First-principles data

We ran r²SCAN on the (11-1) gold(III) phosphate surface (C2/c) and found that its γ_surf is 0.65 J m⁻². When orthoferrite SmFeO3 is calculated with r²SCAN+U (remark: 4f moments left out), the total magnetic moment per atom is 0.00 Bohr magnetons per atom. As measured, it has a saturation moment per atom of 0.0082 μB (orthoferrite, in a saturating field, weak ferromagnetic moment of canted antiferromagnet). We ran r²SCAN+rVV10 on GeAs2Te4 (R-3m) and found that its cell volume per atom is 27.5 Å³/atom. When La3Mg2Pd3In (Amm2) is calculated with r²SCAN, the cell volume per atom is 24.1 Å³/atom. When strontium magnesium fluoride (P21) is calculated with HSE06, the calculated energy band gap is 9.09 eV. We ran the study of doping limits (r²SCAN, against HSE06's band edges) on SrGa2Te4 (I422) and found that its EF − EV at the p-type doping limit is 0.23 eV and its n-type dopability limit below the conduction-band minimum (CBM) is -0.34 eV. We ran r²SCAN on Nb4V3 (Fmmm) (no spin) and found that its cell volume per atom is 16.0 Å³/atom. We ran r²SCAN on ZrO2 (Pbcn) and found that its area-weighted mean surface energy from the Wulff construction is 1.392 J m⁻², its equilibrium crystal shape (ECS) flatness is 1.06, its elongation of the equilibrium crystal habit is 1.04, its equilibrium morphology sphericity is 0.96 and its energy of formation for a particle 5 nanometres in size is -3.565 eV atom⁻¹. As measured, ZrO2 (monoclinic, P21/c) has a mean surface energy of 3.4 J/m² (surface enthalpy, anhydrous surface, averaged over facets, calorimetry on nanoparticles). We ran HSE06 on VBO4 (I-4) and found that its calculated energy band gap is 4.50 eV. When the point defect Va_{S}× in ZrAsS (Immm) (sulfur-rich environment) is calculated with r²SCAN+rVV10, the E_form is 3.34 eV. We ran HSE06 on Cd12Zn3SnSe16 (I-43m) and found that its calculated energy band gap is 1.14 eV. We ran r²SCAN on BiInTe (P-3m1) and found that its total magnetic moment per atom is 0.00 Bohr magnetons per atom. When the (301) Th2MgGa2 surface (P4/mbm) is calculated with r²SCAN, the γ_surf is 1.38 J m⁻². When Hf4Zr3N8 (C2/m) is calculated with r²SCAN, the cell volume per atom is 12.4 Å³/atom. We ran r²SCAN on Ti2AuBe2 (P4/mbm) and found that its total magnetic moment per atom is 0.00 Bohr magnetons per atom. When LaOS (Cmce) is calculated with r²SCAN+rVV10, the calculated energy band gap is 1.81 eV. In the lab, LaOS (Cmce) shows a band gap of 2.56 eV (powder, diffuse reflectance). When the (0001) Ti3Ni4Ga2 surface (R-3m) (spin polarization neglected) is calculated with r²SCAN, the E_vac − EF is 2.89 eV. We ran RPBE on the (011) Sc2Zn3Si surface (Pmc21) (remark: on the first side of (011), next to Sc and Zn) and found that its DFT-RPBE N2 dissociation barrier relative to the adsorbed molecule is 0.90 eV, its activation barrier Ea for dissociating gaseous N2 on the surface, calculated with the RPBE functional is 0.51 eV and its RPBE energy of the N2 dissociation transition state relative to the gas-phase molecule and clean surface is 0.45 eV. When the point defect B_{i} in In3GaBi4 (P-43m) is calculated with r²SCAN+rVV10, the V(host + one B atom) − V(host) is -146.6 Å³ and the total magnetic moment of the cell with one extra B atom relative to the pristine cell is 0.00 μ_B. We ran the study of a defect (r²SCAN, against HSE06's band edges) on the point defect S_{i} in Ca3MgO4 (Cmmm) and found that its defect formation energy at mid-gap under the most favorable growth conditions is 3.62 eV and its interstitial formation energy at mid-gap (elemental reference) is 2.78 eV. When Rb3Ca2F7 (I4/mmm) is calculated with a hybrid's calculation of manganese's light (HSE06 ΔSCF on r²SCAN+U's structure, scaled to measurement), the luminescence energy of divalent manganese is 2.18 eV. When CsGdBeTe3 (Cmcm) is calculated with HSE06, the calculated energy band gap is 2.06 eV. When KLiTe2 (I-4m2) is calculated with r²SCAN+rVV10, the cell volume per atom is 32.0 Å³/atom. We ran r²SCAN on Ag2HgSiO4 (P212121) (spin polarization neglected) and found that its ρ_calc is 7.41 g/cm³ and its cohesive energy is 4.01 eV atom⁻¹. We ran r²SCAN on cadmium sulfite (P21/c) and found that its rigidity modulus is 19 GPa and its Young's modulus (Y) is 49 GPa. We ran r²SCAN on Ni2Ga (P63/mmc) and found that its E_form is -0.30 eV atom⁻¹. When NaV3O7 (C2) is calculated with HSE06, the calculated min. direct gap is 2.25 eV. When NiAl31Bi16P16 (C2) is calculated with r²SCAN+rVV10 (remark: the magnetic order is undecided), the largest atomic magnetic moment is 0.87 μ_B, the spontaneous magnetization is 0.01 T and the magnetic energy difference ΔE = E_other − EFM (lowest-energy other order) is 0.0 meV per magnetic atom. We ran r²SCAN on Sc31TiAg32 (Im-3m) and found that its ρ_calc is 6.39 g/cm³, its E_hull (compound itself excluded from the hull) is 9 meV per atom, its cohesive energy is 3.71 eV atom⁻¹ and its total DOS at the Fermi energy is 0.71 per eV per atom. We ran r²SCAN on the (110) SrPt5Si2 surface (Immm) and found that its γ_surf is 1.20 J m⁻². We ran r²SCAN on MnNi4 (Cmmm) and found that its area-weighted mean surface energy from the Wulff construction is 2.31 J m⁻², its equilibrium crystal shape (ECS) flatness is 1.01, its elongation of the equilibrium crystal habit is 1.01, its equilibrium morphology sphericity is 0.94 and its energy of formation for a particle 5 nanometres in size is 0.043 eV atom⁻¹. We ran DD-RSH-CAM with spin-orbit coupling on CuCd2GaTe4 (I-42m) and found that its offset of the lowest direct gap above the band gap calculated with DD-RSH-CAM is 0.00 eV.